C4H10Cl2NOP (P21/c): theory against experiment

Volume
- calculated, r2SCAN+rVV10: 10.79 Å³/atom
- measured: 11.45 Å³/atom (173 K, diffraction)